PET-OMat-S+D3(BJ) (machine-learned potential) run on Al2PAs (space group P3m1), -2.4% biaxial strain in the (11-20) plane finished: mean atomic volume = 20.8 Å^3/atom
PBEsol on HSE06 bands + SOC run on zinc-blende ZnS (space group No. 216), -2% biaxial strain in the (001) plane finished: directionally averaged electron mobility at 300 K = 472.9 cm²/(V s), mean mobility of electrons parallel to the strained plane at T = 300 K = 469.6 cm²/(V s), μe at 300 K (⊥ strained plane) = 479.4 cm²/(V s), directionally averaged hole mobility at 300 K = 66.45 cm²/(V s), μp (∥ strained plane, avg., 300 K) = 68.26 cm²/(V s), μp normal to the strained plane at 300 K = 62.84 cm²/(V s); vs measured: unstrained ZnS (cubic, F-43m): hole mobility = 0.001 m²/(V s), or 10 cm²/(V s) (298 K); unstrained ZnS (zincblende, F-43m): electron mobility = 0.014 m²/(V s) (293 K)
PET-OMAD-S (machine-learned potential) run on sulvanite copper niobium sulfide finished: polycrystalline longitudinal elastic wave velocity vl = 4.248 km/s, speed of sound (shear waves, polycrystal) = 2.444 km/s, Debye temperature derived from elastic moduli = 298.0 K
DFT (PBEsol) run on rhodium dioxide (space group No. 136), at 6 GPa finished: electronic density of states near the Fermi level (within about 0.2 eV) = 0.579 states/eV per atom, direction-averaged Drude plasma frequency = 3.833 eV, unscreened plasma energy in the basal plane = 4.017 eV, c-axis unscreened plasma energy = 3.436 eV, direction-averaged ρλ = 10.82 10⁻¹⁶ Ω m², basal-plane ρλ = 10.37 10⁻¹⁶ Ω m²
DFT (PBE) run on diyttrium carbide (space group No. 166) finished: electronic density of states near the Fermi level (within about 0.2 eV) = 0.922 states/eV per atom, ⟨vF⟩ = 2.184 10⁵ m/s, direction-averaged Drude plasma frequency = 2.462 eV, unscreened plasma energy in the basal plane = 2.790 eV, c-axis unscreened plasma energy = 1.616 eV, direction-averaged ρλ = 18.60 10⁻¹⁶ Ω m²
DFT-LDA run on wurtzite boron phosphide, +2.4% biaxial strain in the (11-20) plane finished: hole effective mass mh* harmonically averaged over directions = 0.364 m_0
PBE+D3 run on cuprite (cuprous oxide), -0.5% biaxial strain in the (001) plane finished: hole effective mass mh* harmonically averaged over directions = 0.328 m_0; vs measured: unstrained Cu2O (Pn-3m): hole mass = 0.61 m_e
DFT (PBE) run on wurtzite magnesium selenide, +1% biaxial strain in the (0001) plane finished: mean atomic volume = 27.8 Å^3/atom
PET-OMAD-S (machine-learned potential) run on BeHgZnTe₃ (space group No. 156) (remark: without LO-TO splitting) finished: highest-frequency Γ mode without LO–TO splitting = 464 1/cm
PET-OMAD-S (machine-learned potential) run on AlB2-type ScB2 (space group P6/mmm), at 5 GPa finished: bulk modulus K = 189 GPa; vs measured: ScB2 (P6/mmm): bulk modulus = 196 GPa (powder, high-pressure X-ray diffraction)
PET-OMAD-S (machine-learned potential) run on WSi3C4 (space group P3m1) finished: arithmetic mean of the Voigt and Reuss shear moduli = 111.3 GPa, VRH Young's modulus = 285.7 GPa, elastic stiffness c11 = 388.6 GPa, elastic stiffness c12 = 122.2 GPa, elastic stiffness c13 = 122.4 GPa, elastic stiffness c33 = 478.6 GPa
DFT (PBEsol) run on L10 AuCu (space group No. 123), +1.5% biaxial strain in the (001) plane finished: electronic density of states near the Fermi level (within about 0.2 eV) = 0.311 states/eV per atom, ⟨vF⟩ = 11.18 10⁵ m/s, direction-averaged Drude plasma frequency = 8.647 eV, unscreened plasma energy in the basal plane = 8.761 eV, c-axis unscreened plasma energy = 8.415 eV, direction-averaged ρλ = 7.726 10⁻¹⁶ Ω m²
LAK run on Li2PdO2 (space group Immm), -2.25% uniaxial strain along [010] (remark: doubtful) finished: hole effective mass mh* harmonically averaged over directions = 1.548 m_0
DFT (PBEsol) run on CrB-type nickel monoboride, at 12 GPa finished: electronic density of states near the Fermi level (within about 0.2 eV) = 0.267 states/eV per atom, ⟨vF⟩ = 4.985 10⁵ m/s, direction-averaged Drude plasma frequency = 5.085 eV, direction-averaged ρλ = 10.62 10⁻¹⁶ Ω m²
DFT (PBEsol) run on B11 TiAg, +3% biaxial strain in the (001) plane finished: calculated E_gap = 0.00 eV
MACE-MPA-0 (machine-learned potential) run on B11 ZrAg, at 12 GPa finished: mean atomic volume = 18.4 Å^3/atom; vs measured: ZrAg (P4/nmm) at ambient pressure: volume = 19.85 Å³/atom (diffraction)
DFT (PBEsol) run on W₇Ta (space group No. 200) (remark: doubtful) finished: electronic density of states near the Fermi level (within about 0.2 eV) = 0.509 states/eV per atom
DFT-LDA run on AlBP₂ (space group No. 115) finished: enthalpy of formation = -0.27 eV/atom
SevenNet-0 (machine-learned potential) run on rock-salt niobium carbide, -0.75% uniaxial strain along [001] finished: strain-induced change in total energy = 1.064 meV/atom, uniaxial normal stress (compression negative) = -4.059 GPa
vdW-DF run on antifluorite sodium selenide (remark: doubtful) finished: hole effective mass mh* harmonically averaged over directions = 0.848 m_0
DFT (PBEsol) run on HAlO2 (space group Pmn21), +1.5% biaxial strain in the (001) plane finished: me* = 0.39 m_0
PET-OMat-S+D3(BJ) (machine-learned potential) run on cubic cesium potassium antimonide, at 4.5 GPa finished: average lattice thermal conductivity at 300 K = 1.165 W/m-K, isotropic average of the lattice thermal conductivity tensor at 300 K in the absence of isotopic disorder = 1.171 W/m-K
PET-OMAD-S (machine-learned potential) run on SrMg₂Si₂ (space group No. 164) finished: arithmetic mean of the Voigt and Reuss shear moduli = 12.55 GPa, VRH Young's modulus = 34.02 GPa, elastic stiffness c11 = 58.18 GPa, elastic stiffness c12 = 36.57 GPa, elastic stiffness c13 = 32.40 GPa, elastic stiffness c33 = 41.75 GPa
DFT (PBEsol) run on L10 titanium aluminide, at 6 GPa finished: bulk modulus K = 143 GPa; vs measured: TiAl (γ, P4/mmm) at ambient pressure: bulk modulus = 111 GPa
DFT-LDA run on NiAs-type SnCu (space group P63/mmc), +2% uniaxial strain along [0001], other dimensions held finished: electronic density of states near the Fermi level (within about 0.2 eV) = 0.327 states/eV per atom, ⟨vF⟩ = 11.58 10⁵ m/s, strain-induced change in total energy = 3.226 meV/atom
DFT (PBEsol) run on HfZrW₂N₄ (space group No. 119), on the lattice of HfZrTi2N4 finished: electronic density of states near the Fermi level (within about 0.2 eV) = 0.491 states/eV per atom
MACE-MPA-0 (machine-learned potential) run on Sc₃AlN₄ (space group No. 139), +1% biaxial strain in the (001) plane finished: strain-induced change in total energy = 2.671 meV/atom, avg. in-plane stress (+ = tension) = 3.875 GPa
SevenNet-l3i5 (machine-learned potential) run on sodium plumbite (space group No. 139) finished: lowest zone-center optical phonon frequency (negative if imaginary) = -101.3 1/cm
DFT (PBEsol) run on ZnO (space group F-43m) finished: polycrystalline Poisson's ratio ν (Hill average) = 0.379, polycrystalline longitudinal elastic wave velocity vl = 5.886 km/s, speed of sound (shear waves, polycrystal) = 2.602 km/s, Debye temperature derived from elastic moduli = 384.2 K; vs measured: ZnO (ZnO structure, P63mc): transverse speed of sound = 2.8 km/s (polycrystal); ZnO (hexagonal, point group 6mm, P63mc): longitudinal speed of sound = 6400 m/s (single crystal, extensional mode); ZnO (zincite, P63mc): Poisson's ratio = 0.357, Debye temperature = 410 K (from elastic constants)
DFT (PBE) run on zinc-blende ZnSe (space group F-43m), +1.6% biaxial strain in the (001) plane finished: lowest zone-center optical phonon frequency (negative if imaginary) = 204.1 1/cm
GW (G0W0 from PBE) run on rock-salt magnesium oxide finished: calculated smallest direct gap = 7.153 eV; vs measured: band gap = 7.8 eV
DFT (PBEsol) run on cubic zirconium nitride finished: polycrystalline Poisson's ratio ν (Hill average) = 0.250, polycrystalline longitudinal elastic wave velocity vl = 8.104 km/s, speed of sound (shear waves, polycrystal) = 4.681 km/s, Debye temperature derived from elastic moduli = 679.9 K; vs measured: Poisson's ratio = 0.25, Debye temperature = 515 K (B1, calorimetric, computed per mole of metal atoms only, low-temperature specific heat)